| Formula | Symmetry | Case | measured | Functional | Remark | Result |
|---|---|---|---|---|---|---|
| LuAlO3 | Pnma | - | density = 8.34 g/cm³ (perovskite, single crystal) | PBE0 | - | calculated least direct gap 8.48 eV; calculated band gap with spin-orbit coupling 8.45 eV; density 8.36 g/cm³; energy above competing phases 14 meV/atom |
| Sr2H3I | P-3m1 | - | - | r2SCAN | - | volume 19.9 Å³/atom |
| InIrLu2 | P4/mmm | - | - | r2SCAN | - | energy of formation -0.80 eV/atom |
| Hf4NbC5 | I4/mmm | - | - | r2SCAN | - | surface energy of the lowest termination of the easiest face at the C-rich limit 1.70 J/m²; work function of the lowest termination of the easiest face at the C-rich limit 3.67 eV |
| Ta5GaSn2 | I4/mcm | (211) surface | - | r2SCAN | - | work function 4.05 eV |
| SnHgAg2Te4 | I-42m | - | - | the study of doping limits (r2SCAN, against HSE06's band edges) | - | n-type doping limit below the conduction-band bottom -0.24 eV; p-type doping limit above the valence-band top 0.00 eV |
| Mn2Ti | P63/mmc | - | - | r2SCAN | - | energy of the cheapest swap of two unlike atoms 1.19 eV |
| Ba2MnO3 | C2/c | (100) surface | - | r2SCAN | - | surface energy 0.75 J/m2 |
| NdDy3 | P63/mmc | (30-31) surface | - | r2SCAN+rVV10 | - | surface energy 1.15 J/m2 |
| Nb3SbTe3(21-30) surface | P63/m | - | - | r2SCAN+rVV10 | - | surface energy 1.00 J/m2 |
| P4O8(11-2) surface | C2/c | - | - | r2SCAN+rVV10 | - | surface energy 0.17 J/m2 |
| Zr2HfSe6 | P-3m1 | - | - | HSE06+D3 | - | net moment 0.00 μB/atom |
| Hf3N | R-3c | boron interstitial (B_i) | - | r2SCAN | - | binding energy of one added B atom 0.58 eV; volume that one added B atom takes up 6.1 Å³; change of the cell's net moment with one B atom added 0.00 μB |
| KOs2O6 | P-1 | (110) surface | - | r2SCAN+rVV10 | - | work function 5.43 eV |
| pyrite-type RuS2(100) surface | - | - | - | HSE06, as a correction to r2SCAN+rVV10 | - | ionisation energy by HSE06 5.96 eV; electron affinity by HSE06 4.09 eV |
| Ir2MoTi3 | P-3m1 | - | - | r2SCAN | - | shear modulus 119 GPa; Young's modulus 305 GPa |
| K3GeTe3 | C2/c | - | - | DD-RSH-CAM with spin-orbit coupling | - | calculated excess of the least direct gap over the band gap by DD-RSH-CAM 0.04 eV |
| Ga2ZnS4 | P-42m | - | Ga2ZnS4 (defect chalcopyrite (uncertain)): density = 3.8 g/cm³ | r2SCAN+rVV10 | - | density 3.87 g/cm³; energy above competing phases 7 meV/atom; cohesive energy 3.73 eV/atom |
| antifluorite Na2O | - | - | volume = 14.25 Å³/atom (diffraction) | r2SCAN+rVV10 | - | volume 13.7 Å³/atom |
| Nb2SiTe4 | P-1 | - | - | r2SCAN+D4 | - | energy of formation -0.57 eV/atom |
| ZnAlSbTe | Pmn21 | - | - | HSE06 | - | calculated band gap 2.13 eV |
| MnLiI3 | C2/m | - | - | r2SCAN+U+rVV10 | - | barrier to sliding 2.71 meV/Å² |
| Pd8RhSe15 | P1 | - | - | r2SCAN+rVV10 | - | density 7.54 g/cm³; energy above competing phases 129 meV/atom; cohesive energy 3.65 eV/atom; states at Fermi level 0.49 per eV per atom |
| GaTa2C MAX phase(10-11) surface | - | - | - | r2SCAN | - | surface energy 2.32 J/m2 |
| Pd3P2S8 | P-3m1 | - | - | HSE06+D3 | - | energy of formation -0.38 eV/atom |
| In3GaO6 | Ia-3 | - | - | r2SCAN | - | depth of the self-trapped hole's level 1.05 eV; hole self-trapping energy 0.35 eV |
| Cu3Pt2 | R-3m | - | - | r2SCAN | - | bulk modulus 207 GPa |
| Ag2GeS3 | Cmc21 | - | optical gap = 2.04 eV (extrapolated as for an indirect gap, at an unstated temperature, by diffuse reflectance, on a polycrystalline sample) | r2SCAN | - | calculated band gap 0.92 eV |
| CsCl-type AuY(221) surface | - | - | - | r2SCAN | - | work function 3.10 eV |
| Sn4Ca4O11 | P1 | - | - | r2SCAN | - | energy of formation -2.38 eV/atom |
| Ir3Ba2O8 | C2/m | - | - | r2SCAN+rVV10 | the magnetic order is undecided | net moment 0.08 μB/atom |
| Ta3Ti2B6 | Amm2 | - | - | r2SCAN | - | volume 10.4 Å³/atom |